Calculated properties

Na2CuSnCl6 in R3, under an applied pressure of 0.5 GPa by r2SCAN-L → electronic density of states near the Fermi level (within about 0.2 eV) 0.213 states/eV per atom
ZnLuAlSe4 in I-4, under an applied pressure of 1 GPa by HSE06+BSE → optical reflectance for 589 nm light 25.59 %, index of refraction n for 589 nm light 3.047
Zr2Co3Ni in R-3m, +0.75% biaxial strain in the (10-10) plane by mBEEF → electronic density of states near the Fermi level (within about 0.2 eV) 1.237 states/eV per atom
LaPtGa2 in Cmmm by rMS-RPBEl → mean atomic volume 21.3 Å3/atom
TaTiNb4Ge4 in P4/m, biaxial ε_∥ = +1.5%, (110) plane by PBEsol+DMFT → maximum dynamically screened moment of a d shell in the paramagnetic state 0.153 μB, max. d-shell μ_inst 1.725 μB, mass enhancement factor 1.107
Rb2K2ZnBi2 in R-3m by PET-OMat-S (machine-learned potential) → formation enthalpy -0.35 eV atom⁻¹
In2O3 in C2/m, +3% equibiaxial strain in (001), other strain components zero by MACE-MPA-0 (machine-learned potential) → elastic strain energy 16.10 meV/atom, average in-plane stress (tensile positive) 4.418 GPa
RuCl2F6 in R-3 by rev-vdW-DF2 → spin polarization near the Fermi level 98.96 %, max. atomic spin moment m_s 1.674 μB
CsK2Ag3C6 in C2/m, lattice fixed to that of RbK2Ag3C6 by G0W0+BSE → lowest direct exciton binding energy 0.937 eV, refractive index n at 589 nm with electron-hole interaction 1.902
YCd2Al2 in I4/mmm by DFT (LDA) → electronic density of states near the Fermi level (within about 0.2 eV) 0.240 states/eV per atom
NbInF3 in Pm-3m by PET-MAD-S 1.6 (machine-learned potential) → formation enthalpy -1.89 eV atom⁻¹
La4O3 in I4/mmm by TPSS → electronic density of states near the Fermi level (within about 0.2 eV) 0.670 states/eV per atom
Ga2B3N5 in Cm, biaxial ε_∥ = -1.5%, (010) plane by DFT (r2SCAN) → CBM effective mass 0.43 mₑ
MgSc4Al5 in P4/mmm, biaxial ε_∥ = -1.5%, (001) plane by hybrid DFT (HSE06) → calculated bandgap 0.00 eV
CdHg4Te5 in I-4 by hybrid DFT (HSE06) → calculated bandgap 0.20 eV; vs observed: CdHg4Te5 (alloy, F-43m): band gap 0.15 eV (295 K, standard empirical value)
ScGeBiTe4, sheet, +0.5% biaxial strain in its plane by DFT (r2SCAN) (remark: doubtful) → ionization potential (IP) 6.04 eV
V6MnCo in Cmmm, +1.5% biaxial strain in the (010) plane, other dimensions held by DFT-PBEsol → calculated bandgap 0.00 eV
Cd2SeO in P-4m2 by DFT (r2SCAN) (remark: doubtful) → directionally averaged hole effective mass (harmonic mean) 1.025 mₑ
Nb2Co3Ir in R-3m by DFT-PBEsol → mean atomic volume 13.1 Å3/atom
Mn4Co2PbSi in P-4m2 by DFT-PBEsol (remark: doubtful) → net spin moment 0.37 Bohr magnetons per atom
Ti2GaC in R3m by hybrid DFT (HSE06) → electronic density of states near the Fermi level (within about 0.2 eV) 0.211 states/eV per atom, avg. Fermi velocity v_F 6.144 10⁵ m/s, isotropic shear modulus μ (Hill approximation) 122.1 GPa, Hill Young's modulus E_H 289.6 GPa, elastic constant C11 345.2 GPa, elastic constant C12 73.87 GPa
AsCl5 in P21/c, on the lattice of SbCl5 by HSE06+D3 → calculated bandgap 2.76 eV
Ba2AuCuP2 in P-6m2, under an applied pressure of 6 GPa by SevenNet-l3i5 (machine-learned potential) → mean atomic volume 23.2 Å3/atom
NaHSe in P21/m by DFT (r2SCAN) → CBM effective mass 0.30 mₑ
NaCo3O2F6 in P21/c by PBE+U → mean atomic volume 11.5 Å3/atom
Mg2HfGeO6 in R3, uniaxially strained by +3.6% along [0001], zero transverse strain by MN12-SX → calculated E_g (direct) 5.633 eV
MnFe2Co3 in C2/m by MACE-MPA-0 (machine-learned potential) → bulk modulus K 160 GPa
IrIn2BiO8 in Cmmm, +1.6% equibiaxial strain in (001), other strain components zero by DFT (r2SCAN) → calculated bandgap 0.23 eV
Y2Sc2BiTe3 in Cmmm by BEEF-vdW → electronic density of states near the Fermi level (within about 0.2 eV) 0.666 states/eV per atom
Li14Mn2O9 in P-3, +3% equibiaxial strain in (0001), other strain components zero by hybrid DFT (HSE06) → max. atomic spin moment m_s 4.115 μB, elastic strain energy 9.100 meV/atom, average in-plane stress (tensile positive) 4.852 GPa
WPt5 in P4/mmm, under an applied pressure of 10 GPa by vdW-DF3-opt1 → electronic density of states near the Fermi level (within about 0.2 eV) 1.154 states/eV per atom
CaSO in Imm2 by MACE-MPA-0 (machine-learned potential) (remark: doubtful: it relaxed to a cell whose proportions differ from the given one's by over 8%) → mean atomic volume 18.6 Å3/atom